Calculated properties

At the PBEsol+SOC level, Co4PtTi (space group F-43m) shows a density of states within about 0.2 eV of the Fermi energy of 1.532 states/eV per atom, a highest spin moment of any atom of 1.464 μB and a maximum magnitude of the site-projected orbital moment of 0.113 μB.

At the DFT (PBEsol) level, C4NNa4P3 (space group Amm2) shows an electron band mass of 1.08 m₀.

According to r2SCAN meta-GGA, Nb5Ta2 (space group I4/mmm) has a V/N of 18 Å³/atom.

According to ωB97X, Cs2LiCrH6 (space group P-3m1) (spins alternating (0001) planes) (remark: doubtful: the k-mesh, or the interpolation on it, may be too coarse) has a calculated bandgap of 10.2 eV.

At the r2SCAN meta-GGA level, CoFeGaZr (space group F-43m) shows a vL (polycrystal) of 6.276 km/s, a vt (polycrystal) of 3.605 km/s and an elastic-constant Debye temperature TD of 501.1 K.

According to DFT (PBEsol), N2NbTa (space group Imm2) (biaxial ε∥ = -1%, (001) plane) (remark: doubtful) has a mean high-frequency relative permittivity of 22.13 and a long-wavelength refractive index n∞ averaged over polarisation directions of 4.704.

According to DFT (PBEsol), LuPo (space group R-3m) has a bulk modulus B0 of 57 GPa.

According to DFT (PBEsol), GeO8SiTi2 (space group I-4m2) (fixed Zr2SiGeO8 cell) (remark: doubtful) has an electron band mass of 4.18 m₀.

At the r2SCAN meta-GGA level, MgSeTe3Zn3 (space group Amm2) shows an enthalpy of formation of -0.7 eV atom⁻¹.

According to MVS, Y6NbSe12 (space group R-3) has a density of states within about 0.4 eV of the Fermi energy of 0.504 states/eV per atom.

According to PBEsol+DMFT, CoNi3Se4 (space group P-43m) (biaxial ε∥ = -1.5%, (110) plane) has a largest screened d-shell local moment in the paramagnetic phase of 0.500 μB, a largest instantaneous d-shell magnetic moment of 1.572 μB and a m*/m_band of 1.486.

According to r2SCAN meta-GGA, Ag3AsS4 (space group Pmn21) (+1% biaxial strain in the (100) plane) has a V/N of 23 Å³/atom. In the lab, unstrained Ag3AsS4 (Pmn21) shows a volume of 22.33 Å³/atom (diffraction).

According to r2SCAN meta-GGA, SrLa2HfO6 (space group R-3) has a bulk modulus B0 of 103 GPa.

According to rVV10, C5H5N3S (space group P-1) has an enthalpy of formation of -0.1 eV atom⁻¹.

According to r2SCAN meta-GGA, PtRh5 (space group Cmmm) has a density of states within about 0.2 eV of the Fermi energy of 1.382 states/eV per atom, a Hill shear modulus of 151.1 GPa, a modulus of elasticity (Hill average) of 384.3 GPa, a ν (Hill average) of 0.272, a vL (polycrystal) of 5.857 km/s and a vt (polycrystal) of 3.279 km/s.

According to SevenNet-0 (machine-learned potential), HfPbS3 (space group Pm-3m) has a V/N of 24 Å³/atom. In the lab, HfPbS3 (Pnma) shows a volume of 23.40 Å³/atom (diffraction).